Relaxed structures from a DFT study of Hf on Si's site in Si2CN4 (Aea2)

They can include metastable forms and reference structures, such as a clean host or a free molecule. Learned potentials proposed many of the starting structures, and made any amorphous part.

A periodic cell (C12HfN48Si23, charge -3, atomic moments summing to 0.6 μB), relaxed in r2SCAN with forces of up to 0.27 eV/Å left:
84
Lattice="10.9346 0 0 5.4673 -6.963 -7.2743 5.4673 6.963 -7.2743" pbc="T T T"
C 21.616 -0.191 -14.31
C 16.347 0.023 -14.348
N 13.814 -1.195 -12.016
N 19.41 -1.137 -11.959
C 13.619 -0.012 -11.879
C 19.219 0.054 -11.939
N 19.048 1.244 -11.882
N 13.395 1.165 -11.697
Si 7.785 -4.238 -9.868
Si 13.232 -4.135 -9.676
Si 10.431 -2.83 -9.72
Si 16.099 -2.771 -9.688
Si 16.95 2.544 -9.673
Si 11.449 2.84 -9.721
Si 14.261 4.107 -9.708
Si 8.662 4.133 -9.623
N 10.697 -1.171 -9.471
C 10.906 0.015 -9.476
N 11.123 1.202 -9.437
N 17.145 -4.14 -9.304
N 16.72 0.982 -9.276
N 16.712 -1.363 -9.187
N 11.704 -3.727 -8.953
N 8.963 -3.317 -9.008
N 12.961 3.231 -8.979
N 15.722 3.605 -8.981
N 10.231 3.785 -8.956
N 14.505 -3.245 -8.9
N 7.489 3.152 -8.949
C 17.202 -0.179 -8.809
C 7.435 -0.184 -7.753
N 7.887 -1.368 -7.366
N 13.436 -1.12 -7.387
Hf 5.78 -4.149 -7.34
Si 11.451 -4.085 -7.278
Si 8.634 -2.792 -7.348
Si 14.129 -2.668 -7.294
Si 7.665 2.555 -7.331
Si 13.155 2.887 -7.303
Si 15.967 4.017 -7.335
Si 10.361 4.125 -7.28
C 13.51 0.075 -7.226
N 7.93 0.945 -7.234
N 11.109 -5.75 -7.071
N 5.543 5.601 -7.112
N 13.548 1.263 -7.023
N 10.65 5.799 -7.034
N 15.911 -5.976 -6.909
N 10.234 -3.098 -6.568
N 11.651 3.244 -6.555
N 14.411 3.827 -6.599
N 7.629 -3.953 -6.523
N 12.963 -3.715 -6.516
N 6.184 3.05 -6.512
N 8.89 3.625 -6.54
N 15.543 -2.751 -6.379
Si 7.654 -4.163 -4.86
Si 10.397 -2.835 -4.865
Si 11.51 2.859 -4.87
Si 8.782 4.125 -4.894
Si 14.29 4.191 -4.931
Si 13.11 -4.104 -4.838
Si 6.077 2.819 -4.84
Si 4.849 -2.675 -4.731
C 10.971 -0.001 -4.664
N 11.149 1.194 -4.713
N 10.814 -1.199 -4.553
N 5.71 1.217 -4.451
C 5.482 0.045 -4.353
N 5.246 -1.126 -4.154
N 13.09 3.194 -4.247
N 11.569 -3.883 -4.11
N 6.103 -3.75 -4.132
N 8.872 -3.176 -4.111
N 7.584 3.195 -4.074
N 4.857 3.824 -4.143
N 10.304 3.859 -4.139
N 3.338 -3.113 -4.029
N 2.892 1.119 -2.566
C 2.859 -0.05 -2.282
C 8.292 -0.014 -2.179
N 8.03 1.164 -2.179
N 8.546 -1.194 -2.124
N 2.843 -1.216 -1.963

A periodic cell (C12HfN48Si23, charge -3, atomic moments summing to 0.5 μB), relaxed in r2SCAN with forces of up to 0.25 eV/Å left:
84
Lattice="10.9346 0 0 5.4673 -6.963 -7.2743 5.4673 6.963 -7.2743" pbc="T T T"
N 19.366 -1.23 -11.966
C 19.183 -0.032 -11.908
N 13.752 -1.182 -11.817
C 13.686 0.024 -11.809
N 19.007 1.159 -11.781
N 13.579 1.225 -11.712
Si 7.77 -4.237 -9.667
Si 13.173 -4.159 -9.688
Si 10.476 -2.822 -9.727
Si 15.89 -2.769 -9.695
Si 17.055 2.838 -9.706
Si 11.476 2.857 -9.686
Si 8.779 4.395 -9.656
N 10.844 -1.173 -9.575
Si 14.279 4.133 -9.622
C 10.988 0.022 -9.527
N 16.818 1.176 -9.461
N 16.083 -1.116 -9.366
C 16.453 0.029 -9.446
N 11.132 1.214 -9.433
N 17.164 -3.684 -9.11
N 11.695 -3.736 -8.954
N 8.966 -3.129 -8.978
N 10.285 3.81 -8.96
N 14.409 -3.237 -8.946
N 13.02 3.165 -8.946
N 7.585 3.274 -8.946
N 15.77 3.66 -8.912
Hf 6.227 -4.762 -7.428
N 10.394 -5.559 -7.32
Si 11.35 -4.244 -7.292
Si 8.837 -2.831 -7.265
Si 7.801 2.794 -7.31
Si 13.097 2.79 -7.265
Si 10.394 4.405 -7.325
Si 14.219 -2.942 -7.247
N 8.362 1.193 -7.194
Si 15.97 3.877 -7.227
N 10.526 6.04 -7.226
C 13.551 -0.085 -7.056
C 8.336 -0.013 -7.139
N 15.74 -6.226 -7.027
N 13.789 -1.27 -7.037
N 8.318 -1.214 -7.036
N 13.292 1.104 -7.033
C 16.102 6.551 -6.941
N 5.578 5.412 -6.795
N 12.963 -3.927 -6.544
N 15.712 -3.317 -6.521
N 10.388 -2.974 -6.516
N 6.238 2.858 -6.53
N 11.656 3.386 -6.516
N 14.427 3.609 -6.518
N 8.92 3.808 -6.512
N 7.722 -3.805 -6.419
Si 4.957 -2.884 -4.899
Si 11.501 2.927 -4.858
Si 14.273 4.075 -4.865
Si 8.761 4.181 -4.864
Si 13.189 -4.152 -4.848
Si 7.773 -4.093 -4.771
Si 10.487 -2.725 -4.83
Si 6.086 2.708 -4.819
N 5.403 -1.245 -4.707
N 11.009 1.303 -4.665
C 5.543 -0.063 -4.565
C 10.942 0.1 -4.587
N 10.838 -1.099 -4.463
N 5.699 1.125 -4.376
N 6.21 -3.789 -4.09
N 11.673 -3.753 -4.101
N 3.437 -3.117 -4.084
N 7.594 3.142 -4.103
N 13.077 3.084 -4.121
N 4.866 3.737 -4.132
N 10.293 3.917 -4.114
N 8.975 -3.101 -4.035
N 8.019 1.146 -2.193
C 8.268 -0.026 -2.105
N 8.535 -1.201 -1.975
N 2.97 -0.999 -2.013
N 2.332 1.259 -1.523
C 3.234 0.127 -1.326
C 4.454 0.199 -0.392

A periodic cell (C12HfN48Si23, charge -1, atomic moments summing to 0.6 μB), relaxed in r2SCAN with forces of up to 0.34 eV/Å left:
84
Lattice="10.9346 0 0 5.4673 -6.963 -7.2743 5.4673 6.963 -7.2743" pbc="T T T"
C 21.491 -0.202 -14.272
C 16.421 0.043 -14.344
N 19.357 -1.168 -11.92
C 19.161 0.021 -11.915
N 13.946 -1.115 -11.807
C 13.672 0.062 -11.839
N 13.397 1.238 -11.806
N 18.959 1.207 -11.843
Si 7.806 -4.267 -9.825
Si 13.181 -4.134 -9.689
Si 16.014 -2.974 -9.667
Si 10.425 -2.788 -9.716
Si 16.927 2.686 -9.699
Si 11.443 2.879 -9.724
Si 14.241 4.152 -9.691
Si 8.655 4.117 -9.62
N 10.709 -1.14 -9.477
C 16.537 -0.157 -9.458
C 10.917 0.047 -9.51
N 11.118 1.236 -9.487
N 16.509 -1.365 -9.41
N 16.574 1.055 -9.429
N 17.175 -4.154 -9.232
N 8.921 -3.22 -8.985
N 12.952 3.259 -8.97
N 15.719 3.655 -8.953
N 11.674 -3.709 -8.945
N 14.465 -3.286 -8.884
N 7.495 3.065 -8.915
N 10.211 3.795 -8.933
N 13.399 -1.128 -7.444
Hf 5.714 -4.223 -7.262
Si 11.488 -4.092 -7.273
Si 8.747 -2.841 -7.307
Si 14.115 -2.661 -7.283
C 13.469 0.065 -7.258
Si 13.134 2.881 -7.299
Si 15.936 4.055 -7.293
Si 10.393 4.182 -7.27
Si 7.709 2.772 -7.232
N 8.379 -1.198 -7.102
N 13.521 1.252 -7.05
N 11.133 -5.728 -7.035
C 8.299 -0.001 -7.039
N 5.535 5.617 -7
N 10.779 5.813 -7.05
N 15.676 -6.011 -6.933
N 8.239 1.202 -6.915
N 14.39 3.808 -6.577
N 7.574 -3.774 -6.524
N 12.979 -3.716 -6.498
N 10.269 -3.139 -6.532
N 6.171 3.042 -6.514
N 11.628 3.23 -6.537
N 8.876 3.843 -6.515
N 15.547 -2.706 -6.385
Si 7.632 -4.08 -4.864
Si 11.515 2.827 -4.862
Si 14.262 4.169 -4.908
Si 13.119 -4.129 -4.835
Si 10.405 -2.823 -4.841
Si 6.06 2.833 -4.821
Si 8.787 4.206 -4.829
Si 4.82 -2.636 -4.724
N 11.16 1.176 -4.687
N 10.845 -1.213 -4.552
C 10.997 -0.016 -4.646
N 5.766 1.215 -4.467
C 5.438 0.069 -4.328
N 13.084 3.154 -4.207
N 11.582 -3.852 -4.095
N 6.1 -3.674 -4.127
N 8.875 -3.137 -4.097
N 5.122 -1.08 -4.115
N 7.561 3.252 -4.078
N 4.83 3.813 -4.122
N 10.286 3.775 -4.108
N 3.339 -3.157 -4.014
N 2.981 1.119 -2.409
C 2.854 -0.068 -2.225
C 8.264 0.003 -2.178
N 7.963 1.168 -2.231
N 8.56 -1.164 -2.081
N 2.729 -1.251 -1.992

A periodic cell (C24HfN96Si47), relaxed in r2SCAN with forces of up to 0.10 eV/Å left:
168
Lattice="0 -13.9259 0 0 0 -14.5487 10.9346 -6.963 -7.2743" pbc="T T T"
C 10.723 -7.267 -21.382
N 10.469 -20.023 -21.196
N 10.112 -16.8 -20.982
Si 7.634 -18.085 -19.37
Si 8.765 -9.792 -19.412
Si 10.319 -16.65 -19.305
N 8.431 -8.154 -19.194
C 8.189 -6.973 -19.171
N 7.944 -5.796 -19.092
C 10.916 -13.912 -18.915
N 10.621 -15.076 -18.803
N 7.532 -10.739 -18.657
N 10.274 -10.161 -18.659
N 8.832 -17.128 -18.589
Si 7.693 -11.115 -16.984
Si 4.947 -9.803 -16.978
Si 10.42 -9.776 -16.984
Si 5.972 -4.169 -16.954
Si 8.679 -16.758 -16.926
C 10.927 -20.872 -16.77
C 8.173 -13.945 -16.713
N 8.09 -12.742 -16.744
N 5.303 -8.181 -16.681
N 10.779 -8.143 -16.744
C 5.441 -6.983 -16.719
N 5.574 -5.787 -16.692
N 8.253 -15.147 -16.623
N 7.485 -17.758 -16.197
N 10.223 -17.096 -16.224
N 6.175 -10.77 -16.234
N 3.433 -10.192 -16.242
N 8.908 -10.143 -16.23
N 4.768 -3.188 -16.206
Si 10.39 -16.738 -14.552
Si 6.024 -11.114 -14.553
Si 3.282 -9.857 -14.555
Si 8.75 -9.786 -14.552
Si 7.649 -18.09 -14.524
Si 4.921 -16.749 -14.534
Hf 0.318 -11.3 -14.491
Si 2.246 -4.247 -14.535
N 5.281 -15.12 -14.269
N 10.758 -15.113 -14.28
C 5.457 -13.928 -14.301
C 10.932 -13.921 -14.317
N 5.63 -12.734 -14.272
N 2.8 -8.254 -14.285
N 8.365 -8.166 -14.278
C 2.778 -7.048 -14.319
C 8.195 -6.973 -14.282
N 2.76 -5.841 -14.293
N 0.104 -1.459 -14.261
N 8.025 -5.781 -14.222
N 6.142 -17.709 -13.775
N 8.87 -17.101 -13.809
N 2.149 -10.876 -13.769
N 7.541 -10.765 -13.804
N 4.824 -10.117 -13.818
N 10.262 -10.138 -13.797
N 0.7 -4.024 -13.791
N 3.405 -3.196 -13.79
Si 8.723 -16.739 -12.136
Si 2.218 -11.097 -12.082
Si 7.685 -11.1 -12.122
Si 4.949 -9.762 -12.137
Si 10.425 -9.788 -12.119
Si 0.572 -4.188 -12.086
Si 5.994 -4.128 -12.099
Si 3.274 -2.793 -12.122
N 2.912 -15.087 -11.891
C 8.205 -13.919 -11.875
N 5.324 -8.139 -11.866
C 5.469 -6.942 -11.872
N 8.357 -15.115 -11.848
C 2.727 -13.899 -11.816
N 8.055 -12.724 -11.836
N 10.822 -8.17 -11.848
N 5.613 -5.747 -11.813
N 2.538 -12.714 -11.68
N 0.28 -5.787 -11.663
N 7.517 -17.702 -11.356
N 10.242 -17.106 -11.42
N 0.658 -10.706 -11.406
N 6.165 -10.733 -11.386
N 3.433 -10.104 -11.375
N 8.903 -10.129 -11.373
N 2.069 -3.751 -11.358
N 4.788 -3.144 -11.363
Si 7.67 -18.104 -9.687
Si 10.415 -16.806 -9.743
Si 4.947 -16.714 -9.688
Si 0.511 -11.086 -9.716
Si 6.007 -11.082 -9.71
Si 8.777 -9.807 -9.687
Si 3.272 -9.747 -9.703
Si 2.227 -4.116 -9.685
C 5.475 -13.896 -9.458
N 0.139 -12.713 -9.462
N 7.964 -5.824 -9.474
N 10.786 -15.203 -9.398
N 5.285 -15.084 -9.434
N 5.665 -12.707 -9.42
N 8.522 -8.167 -9.357
N 2.911 -8.125 -9.42
C 8.24 -6.997 -9.444
C 2.762 -6.929 -9.447
N 2.617 -5.734 -9.411
N 2.034 -10.713 -8.978
N 7.514 -10.719 -8.953
N 4.787 -10.12 -8.963
N 6.173 -17.675 -8.932
N 8.948 -17.224 -8.897
N 10.26 -10.278 -8.944
N 0.706 -3.765 -8.946
N 3.438 -3.149 -8.935
Si 8.631 -16.669 -7.275
N 8 -15.109 -7.305
Si 2.202 -11.082 -7.303
Si 7.667 -11.094 -7.283
Si 10.458 -9.976 -7.269
Si 4.947 -9.761 -7.29
Si 0.544 -4.139 -7.275
Si 5.981 -4.123 -7.258
Si 3.265 -2.79 -7.262
C 8.029 -13.91 -7.172
C 2.732 -13.901 -7.052
N 2.876 -15.097 -6.995
N 2.588 -12.705 -7.05
N 8.037 -12.718 -7.004
N 5.327 -8.14 -7.018
C 5.459 -6.942 -7.05
N 0.173 -5.765 -7.018
N 5.59 -5.745 -7.023
N 3.429 -10.115 -6.56
N 7.492 -17.71 -6.496
N 0.686 -10.742 -6.549
N 6.163 -10.725 -6.532
N 8.917 -10.183 -6.53
N 2.056 -3.775 -6.525
N 4.774 -3.147 -6.505
Si 0.544 -11.112 -4.876
Si 6.016 -11.098 -4.858
Si 3.288 -9.778 -4.881
Si 2.215 -4.15 -4.855
Si 4.924 -16.732 -4.823
C 0.028 -13.935 -4.622
C 5.471 -13.917 -4.602
N 0.171 -12.739 -4.609
N 5.637 -12.723 -4.599
N 2.895 -8.163 -4.588
C 2.752 -6.967 -4.626
N 2.609 -5.771 -4.602
N 5.302 -15.11 -4.545
N 2.09 -10.781 -4.171
N 6.122 -17.718 -4.077
N 4.798 -10.133 -4.114
N 0.696 -3.818 -4.104
N 3.408 -3.173 -4.085
Si 2.245 -11.157 -2.499
Si 0.558 -4.229 -2.441
Si 3.247 -2.858 -2.401
C 2.733 -13.978 -2.191
N 2.636 -12.776 -2.201
C 0.032 -7.051 -2.204
N 0.213 -5.863 -2.225
N 2.822 -15.177 -2.108
N 0.695 -10.869 -1.859
N 2.059 -3.871 -1.663

A periodic cell (C24HfN96Si47, charge -2), relaxed in r2SCAN with forces of up to 0.11 eV/Å left:
168
Lattice="0 -13.9259 0 0 0 -14.5487 10.9346 -6.963 -7.2743" pbc="T T T"
C 10.551 -7.358 -21.55
N 10.224 -17.237 -21.074
Si 7.626 -18.115 -19.385
Si 10.393 -16.836 -19.447
Si 8.752 -9.847 -19.427
N 8.437 -8.189 -19.276
N 10.735 -15.19 -19.196
C 8.17 -7.013 -19.209
N 7.894 -5.842 -19.089
N 10.252 -10.225 -18.657
N 8.887 -17.189 -18.644
N 7.504 -10.745 -18.65
Si 8.732 -16.753 -16.989
Si 7.643 -11.089 -16.967
Si 10.392 -9.803 -16.989
Si 4.938 -9.699 -16.971
Si 5.944 -4.062 -16.959
N 8.412 -15.104 -16.783
C 8.185 -13.919 -16.767
N 10.746 -8.159 -16.79
N 7.976 -12.732 -16.709
N 5.292 -8.068 -16.729
C 5.436 -6.874 -16.729
N 5.58 -5.681 -16.673
N 7.488 -17.673 -16.236
N 10.243 -17.117 -16.22
N 6.173 -10.637 -16.24
N 3.434 -10.071 -16.239
N 8.887 -10.148 -16.226
N 4.754 -3.082 -16.241
C 3.139 -13.778 -15.959
C 4.454 -13.715 -14.947
N 4.923 -12.516 -14.713
Hf 0.647 -11.663 -14.713
Si 7.58 -18.019 -14.56
Si 4.85 -16.476 -14.589
Si 5.833 -11.158 -14.602
Si 8.65 -9.802 -14.551
Si 2.262 -4.155 -14.575
Si 10.389 -16.76 -14.543
N 4.954 -14.835 -14.473
Si 3.287 -9.766 -14.531
N 2.819 -5.751 -14.495
C 2.797 -6.955 -14.411
N 10.735 -15.116 -14.296
C 10.912 -13.923 -14.31
N 2.784 -8.155 -14.28
N 8.268 -8.153 -14.303
C 8.049 -6.959 -14.32
N 7.822 -5.769 -14.286
N 0.024 -1.535 -14.145
N 6.116 -17.469 -13.817
N 8.876 -17.147 -13.819
N 7.447 -10.838 -13.835
N 10.191 -10.138 -13.798
N 4.84 -9.956 -13.793
N 0.699 -4.08 -13.801
N 3.386 -3.139 -13.771
N 2.188 -10.781 -13.709
Si 8.706 -16.751 -12.157
Si 5.943 -4.022 -12.179
Si 2.267 -11.063 -12.061
Si 7.614 -11.121 -12.146
Si 10.367 -9.787 -12.12
Si 4.95 -9.666 -12.117
Si 0.554 -4.266 -12.093
Si 3.224 -2.779 -12.114
N 5.504 -5.655 -12.02
N 8.307 -15.124 -11.934
C 8.12 -13.936 -11.902
N 10.721 -8.156 -11.855
C 10.895 -6.962 -11.875
C 5.415 -6.852 -11.913
N 2.797 -15.103 -11.769
C 2.718 -13.899 -11.787
N 7.937 -12.746 -11.795
C 0.013 -7.049 -11.826
N 2.606 -12.699 -11.726
N 5.319 -8.047 -11.745
N 0.225 -5.867 -11.658
N 7.475 -17.702 -11.397
N 10.231 -17.068 -11.422
N 0.707 -10.765 -11.359
N 6.135 -10.68 -11.37
N 8.857 -10.17 -11.377
N 2.048 -3.803 -11.355
N 4.753 -3.087 -11.358
N 3.448 -10.052 -11.323
Si 7.62 -18.114 -9.729
Si 4.922 -16.698 -9.684
Si 10.357 -16.716 -9.74
Si 0.541 -11.11 -9.687
Si 5.962 -11.069 -9.709
Si 8.726 -9.845 -9.685
Si 3.268 -9.728 -9.655
Si 2.201 -4.113 -9.674
N 10.527 -15.053 -9.463
C 5.419 -13.884 -9.455
N 5.514 -12.684 -9.48
C 8.157 -7.027 -9.485
N 7.862 -5.859 -9.548
C 0.004 -0.006 -9.481
N 5.317 -15.084 -9.362
N 0.196 -12.743 -9.389
N 8.44 -8.199 -9.376
C 2.741 -6.919 -9.385
N 2.613 -5.721 -9.356
N 2.872 -8.116 -9.341
N 6.124 -17.699 -8.951
N 8.88 -17.219 -8.969
N 7.48 -10.783 -8.944
N 2.049 -10.718 -8.931
N 10.211 -10.307 -8.942
N 4.784 -10.086 -8.918
N 0.682 -3.768 -8.928
N 3.403 -3.121 -8.935
Si 8.753 -16.863 -7.276
Si 7.618 -11.204 -7.278
Si 2.208 -11.064 -7.253
Si 10.427 -10.045 -7.254
Si 0.505 -4.127 -7.253
Si 5.958 -4.124 -7.269
Si 3.241 -2.777 -7.258
Si 4.942 -9.753 -7.243
N 10.202 -20.129 -7.075
N 8.35 -15.219 -7.074
C 8.123 -14.04 -7.093
N 7.882 -12.854 -7.063
N 2.869 -15.078 -6.993
C 2.739 -13.881 -7.022
N 2.611 -12.683 -6.995
C 5.438 -6.941 -7.022
N 0.158 -5.766 -6.994
N 5.516 -5.739 -7.037
N 5.359 -8.143 -6.947
N 7.478 -17.769 -6.52
N 6.133 -10.762 -6.513
N 0.693 -10.732 -6.504
N 8.891 -10.324 -6.523
N 3.414 -10.076 -6.514
N 2.021 -3.741 -6.507
N 4.755 -3.14 -6.511
Si 4.918 -16.68 -4.832
Si 0.545 -11.109 -4.819
Si 5.971 -11.062 -4.824
Si 3.246 -9.745 -4.826
Si 2.224 -4.07 -4.821
N 5.372 -15.064 -4.621
C 5.449 -13.863 -4.587
N 0.109 -12.729 -4.582
N 2.772 -8.122 -4.566
C 2.723 -6.911 -4.601
N 2.674 -5.701 -4.587
N 5.531 -12.661 -4.508
N 6.12 -17.677 -4.099
N 2.117 -10.847 -4.116
N 4.788 -10.032 -4.113
N 0.676 -3.782 -4.11
N 3.379 -3.012 -4.08
Si 2.256 -11.168 -2.384
Si 0.588 -4.152 -2.434
Si 3.242 -2.563 -2.374
C 0.007 -6.957 -2.215
N 0.417 -5.822 -2.194
N 2.899 -14.871 -2.052
N 0.705 -10.634 -1.85
N 2.037 -3.634 -1.664
N 2.3 -12.66 -1.552

A periodic cell (C24HfN96Si47, charge -3, atomic moments summing to 0.5 μB), relaxed in r2SCAN with forces of up to 0.11 eV/Å left:
168
Lattice="0 -13.9259 0 0 0 -14.5487 10.9346 -6.963 -7.2743" pbc="T T T"
C 10.526 -7.384 -21.544
N 10.916 -8.527 -21.375
N 10.246 -17.291 -21.088
Si 10.397 -16.877 -19.474
Si 7.621 -18.147 -19.385
Si 8.755 -9.885 -19.425
N 8.444 -8.222 -19.281
N 10.712 -15.214 -19.214
C 8.157 -7.05 -19.213
N 7.857 -5.885 -19.093
N 10.254 -10.27 -18.653
N 8.894 -17.235 -18.65
N 7.503 -10.767 -18.639
Si 8.741 -16.77 -17.003
Si 7.631 -11.106 -16.951
Si 10.389 -9.818 -16.993
Si 4.946 -9.696 -16.968
Si 5.936 -4.055 -16.951
N 8.432 -15.113 -16.834
C 8.192 -13.932 -16.776
N 10.743 -8.167 -16.825
N 5.338 -8.07 -16.757
N 7.974 -12.748 -16.686
C 5.464 -6.874 -16.735
N 5.599 -5.682 -16.658
N 7.489 -17.668 -16.236
N 10.249 -17.134 -16.223
N 6.163 -10.649 -16.231
N 8.885 -10.158 -16.223
N 3.438 -10.035 -16.241
N 4.749 -3.089 -16.239
N 2.319 -12.63 -16.082
C 3.182 -13.768 -15.843
C 4.404 -13.687 -14.92
Hf 0.757 -11.795 -14.743
Si 7.578 -18.006 -14.559
Si 4.854 -16.429 -14.602
N 4.87 -12.476 -14.586
Si 5.807 -11.158 -14.578
Si 2.279 -4.155 -14.58
Si 10.392 -16.767 -14.55
N 5.009 -14.802 -14.472
Si 3.293 -9.753 -14.527
Si 8.649 -9.802 -14.546
N 2.854 -5.743 -14.455
C 2.8 -6.948 -14.394
N 10.742 -15.12 -14.315
C 10.923 -13.927 -14.318
N 2.753 -8.149 -14.28
N 8.289 -8.143 -14.312
C 8.057 -6.951 -14.325
N 7.825 -5.762 -14.289
N 6.119 -17.452 -13.82
N 8.884 -17.145 -13.815
N 7.446 -10.825 -13.829
N 10.192 -10.143 -13.794
N 4.86 -9.882 -13.797
N 0.71 -4.1 -13.802
N 3.389 -3.124 -13.774
N 2.207 -10.772 -13.703
Si 8.715 -16.752 -12.15
Si 5.94 -4.005 -12.189
Si 2.28 -11.057 -12.064
Si 7.609 -11.119 -12.148
Si 10.368 -9.791 -12.114
Si 4.951 -9.638 -12.116
Si 0.572 -4.293 -12.096
Si 3.227 -2.766 -12.122
N 5.499 -5.64 -12.035
N 8.33 -15.12 -11.937
C 8.114 -13.936 -11.902
N 10.71 -8.155 -11.86
C 10.91 -6.965 -11.876
C 5.409 -6.832 -11.895
N 2.803 -15.096 -11.751
C 2.728 -13.891 -11.783
N 7.908 -12.751 -11.793
C 0.027 -7.081 -11.841
N 2.613 -12.692 -11.713
N 5.307 -8.022 -11.694
N 0.276 -5.904 -11.668
N 7.473 -17.699 -11.398
N 10.236 -17.084 -11.414
N 0.718 -10.77 -11.357
N 6.139 -10.655 -11.368
N 8.861 -10.183 -11.37
N 2.055 -3.8 -11.354
N 4.752 -3.08 -11.352
N 3.454 -10.041 -11.317
Si 7.614 -18.129 -9.734
Si 10.366 -16.753 -9.72
Si 4.926 -16.696 -9.68
Si 0.552 -11.117 -9.691
Si 5.96 -11.069 -9.716
Si 8.729 -9.865 -9.676
Si 3.275 -9.722 -9.652
Si 2.206 -4.105 -9.674
N 7.828 -5.885 -9.573
N 10.524 -15.082 -9.457
C 5.415 -13.884 -9.464
C 10.925 -13.946 -9.493
N 5.492 -12.683 -9.511
C 8.139 -7.048 -9.492
C 0.015 -0.017 -9.494
N 0.221 -12.758 -9.382
N 8.432 -8.216 -9.37
C 2.752 -6.911 -9.377
N 2.624 -5.713 -9.355
N 5.33 -15.083 -9.35
N 2.884 -8.108 -9.325
N 6.122 -17.706 -8.951
N 8.877 -17.253 -8.969
N 7.478 -10.807 -8.94
N 2.056 -10.712 -8.929
N 10.216 -10.321 -8.938
N 4.791 -10.085 -8.914
N 0.685 -3.768 -8.924
N 3.404 -3.114 -8.931
Si 8.778 -16.917 -7.268
Si 7.614 -11.248 -7.276
Si 2.217 -11.056 -7.251
Si 5.954 -4.134 -7.27
Si 3.246 -2.774 -7.251
Si 10.427 -10.074 -7.247
Si 4.957 -9.761 -7.238
Si 0.51 -4.126 -7.247
N 10.183 -20.155 -7.099
N 8.347 -15.266 -7.074
C 8.108 -14.09 -7.1
N 7.843 -12.906 -7.08
N 5.473 -5.748 -7.059
N 2.876 -15.071 -6.991
C 2.756 -13.872 -7.019
N 2.64 -12.673 -6.996
C 5.44 -6.951 -7.027
N 0.175 -5.771 -6.993
N 5.401 -8.156 -6.938
N 7.479 -17.81 -6.522
N 6.134 -10.785 -6.508
N 0.698 -10.732 -6.505
N 8.892 -10.381 -6.516
N 3.42 -10.06 -6.519
N 2.023 -3.735 -6.504
N 4.757 -3.143 -6.506
Si 4.916 -16.686 -4.822
Si 0.56 -11.106 -4.815
Si 5.97 -11.077 -4.816
Si 3.257 -9.731 -4.829
Si 2.229 -4.053 -4.811
N 5.403 -15.074 -4.641
C 5.45 -13.873 -4.585
N 0.146 -12.735 -4.587
N 2.797 -8.104 -4.579
C 2.743 -6.894 -4.603
N 2.689 -5.685 -4.583
N 5.51 -12.67 -4.491
N 6.119 -17.692 -4.099
N 2.125 -10.817 -4.125
N 4.798 -10.029 -4.114
N 0.675 -3.785 -4.107
N 3.378 -2.998 -4.077
Si 2.277 -11.162 -2.389
Si 0.596 -4.172 -2.43
Si 3.229 -2.521 -2.35
N 0.384 -5.841 -2.209
N 2.886 -14.899 -1.946
N 0.716 -10.668 -1.845
N 2.05 -3.683 -1.675
